Simulation summary

InGa2 (space group I4/mmm), +3% biaxial strain in the (001) plane by r²SCAN+SOC → electronic density of states near the Fermi level (within about 0.2 eV) 0.409 states/eV per atom, average Fermi velocity 14.04 10⁵ m/s
orthorhombic AgCNSe (space group Pnnm) by DD-r²SCANH → strong optical absorption onset E_onset at 10 μm⁻¹ 4.596 eV, reflectance at 589 nm 10.52 %, real part of the complex refractive index at 589 nm 1.960, extinction coefficient κ (λ = 589 nm) 0.000, real part of the complex refractive index at 193 nm 2.554, extinction coefficient κ (λ = 193 nm) 1.199
rhombohedral Cd₅SSeTe₃ (space group R3m), R3m order with 21% unlike pairs by GGA-PBEsol → atomic volume 31.0 Å³/atom
tetragonal CH₄N₂Se (space group P4̄2₁m), +2% biaxial strain in the (001) plane by HSE06+D3 → unit-cell edge length a 6.369 Å, c lattice constant 5.715 Å, crystal density 1.763 g/cm3, nearest-neighbor distance averaged over all atoms 1.159 Å, shortest Se–X distance (X in the first shell) 1.861 Å, longest Se–X distance (X = first-shell neighbor) 1.861 Å
cubic Mg₂GeSe₄ (space group Fd3̄m), +0.75% biaxial strain in the (001) plane by LC-ωPBE → calculated bandgap energy 5.05 eV; vs experimental value: unstrained Mg2GeSe4 (orthorhombic, Pnma): band gap = 2.02 eV (single crystal)
K2InH5 (space group P4/mmm) by r²SCAN → G_VRH 10.96 GPa, Hill Young's modulus E_H 27.39 GPa, c11 35.59 GPa, c12 1.32 GPa, c13 9.37 GPa
monoclinic Mo₄Bi₃LaN₁₂ (space group C2) by r²SCAN → reciprocal of the direction-averaged inverse hole effective mass 1.052 m_e
tetragonal MnKAgTe₂ (space group I4̄m2) by PBEsol+DMFT → maximum long-time d-shell magnetic moment in the paramagnetic phase 4.754 Bohr magnetons, largest equal-time local magnetic moment of any d shell 4.781 Bohr magnetons
cubic AlCuAgMn (space group F4̄3m), +1% biaxial strain in the (001) plane by DFT-LDA → atomic orbital magnetic moment (most magnetic element) 0.010 Bohr magnetons
PuSb (space group Fm-3m), +0.75% biaxial strain in the (001) plane by GGA-PBEsol → net spin moment 2.50 μB/atom; vs experimental value: unstrained PuSb (Fm-3m): net moment = 0.335 μB/atom (by magnetisation measurements)
hexagonal Sc₂O₃ (space group P6₃mc), at 12 GPa by SCAN → calculated bandgap energy 2.17 eV; vs experimental value: Sc2O3 (Ia-3) at ambient pressure: band gap = 6.0 eV (approximate)
tetragonal Zn₂MgO₃ (space group I4̄m2) by HSE06@PBE → calculated bandgap energy 3.25 eV; vs experimental value: Zn2MgO3 (alloy, P63mc): band gap = 3.99 eV (film, optical transmission)
Pb4SnSe2Te3 (space group R-3m), +1.5% biaxial strain in the (0001) plane by GFN1-xTB (tight binding) → ΔE vs. the undeformed cell 2.996 meV/atom, mean biaxial stress (tension positive) 1.147 GPa
trigonal Ga₃In₃Sb₂As₄ (space group P3m1) by vdW-DF2 → lowest optical-branch frequency at the BZ center (negative for an imaginary mode) 21.86 cm-1
trigonal Mn₆N (space group P3̄1m) by GGA-PBEsol → electronic density of states near the Fermi level (within about 0.2 eV) 1.067 states/eV per atom
rhombohedral Cd₃BeS₂Te₂ (space group R3m) by r²SCAN → bulk modulus B_0 52 GPa